TaMoS4 in P-6m2, -2.4% biaxial strain in the (0001) plane by PBE => calculated bandgap 0.00 eV
In2Ga2SbAs3 in Pm by PET-OMat-S (machine-learned potential) => bulk modulus 49 GPa
InGaAl2O6 in R3, -2.4% biaxial strain in the (0001) plane by HSE06@PBE => calculated bandgap 5.02 eV
CdS in P3m1, -3% biaxial strain in the (0001) plane by r2SCAN => mean atomic volume 24.6 A^3/atom; vs experiment: unstrained CdS (F-43m): volume 24.81 Å³/atom (diffraction)
CuAlGeSe4 in I-4, -2% biaxial strain in the (100) plane by GLLB-SC => calculated min. direct gap 1.856 eV
NiCu in Pm-3m by MACE-MPA-0 (machine-learned potential) => formation energy per atom 0.09 eV per atom
GdYTe2 in P-6m2, -1.2% biaxial strain in the (11-20) plane by SevenNet-l3i5 (machine-learned potential) => mean atomic volume 29.9 A^3/atom
TaNb2C3 in I4/mmm by r2SCAN => average DOS within approximately ±0.2 eV of the Fermi level 0.285 states/eV per atom
CaCo2SnO6 in R32, at 9 GPa by PBEsol => volume strain εV -4.109 %
Zr2InC MAX phase in P6_3/mmc by WC => average DOS within approximately ±0.2 eV of the Fermi level 0.292 states/eV per atom
lonsdaleite Ge by PBE => lowest zone-center optical phonon frequency (negative if imaginary) 51.75 cm^-1
In4TeSeS2, 2D slab by PBEsol (remark: doubtful) => ionization energy 5.73 eV
PbCdI4 in P4/mmm by PBE0 (remark: doubtful: the step to a band edge, which was taken from another method's bands, may not hold here) => calculated bandgap 1.52 eV
2H-SiGe, -1.5% uniaxial strain along [1-100] by PW91 (remark: without LO-TO splitting) => highest optical phonon frequency at Γ 405 cm^-1; vs experiment: Si0.5Ge0.5 (diamond-type random alloy, Fd-3m): highest zone-centre phonon 490 cm⁻¹ (film, 300 K, Raman scattering)
HfZrGe2O8 in P2, +1.12% shear strain between [010] and [001] by PBEsol => effective mass of electrons 0.47 m_e
SnGe2C3 in Cc, P1 order by LDA => effective mass of electrons 0.31 m_e
sphalerite-type CdTe, -4.5% uniaxial strain along [111] by PBE => elastic strain energy 10.82 meV atom⁻¹, σ_uniaxial (tensile > 0) -2.061 GPa
O3-NaCoO2 in R-3m, at 15 GPa by GW (G0W0 from PBE) => calculated min. direct gap 2.124 eV
WMoSi4 in C2/m by LDA => average DOS within approximately ±0.2 eV of the Fermi level 0.084 states/eV per atom
Al2Ni in Fm-3m, on the lattice of Al2Cu by PBEsol => total magnetic moment per atom 0.00 μB/atom
stishovite (SiO2) in P42/mnm by TASK => calculated min. direct gap 7.422 eV; vs experiment: optical gap 8.75 eV (single crystal, 290 K, optical absorption threshold)
HfGeO4 in P2_12_12 by PBEsol => mass density 8.204 g/cm³, average nearest-neighbor distance ⟨dNN⟩ 1.916 angstrom, lattice parameter a 4.636 angstrom, unit-cell edge length b 5.007 angstrom, lattice constant c 5.495 angstrom, mean distance d_avg of the 7 nearest atoms from the Ge site 2.109 angstrom
Sr2TiNbO6 in P4/mmm, -3% biaxial strain in the (001) plane by vdW-DF-cx => average DOS within approximately ±0.2 eV of the Fermi level 0.192 states/eV per atom
TaNbAsP in Imm2, +0.8% uniaxial strain along [010] by WC => calculated bandgap 0.00 eV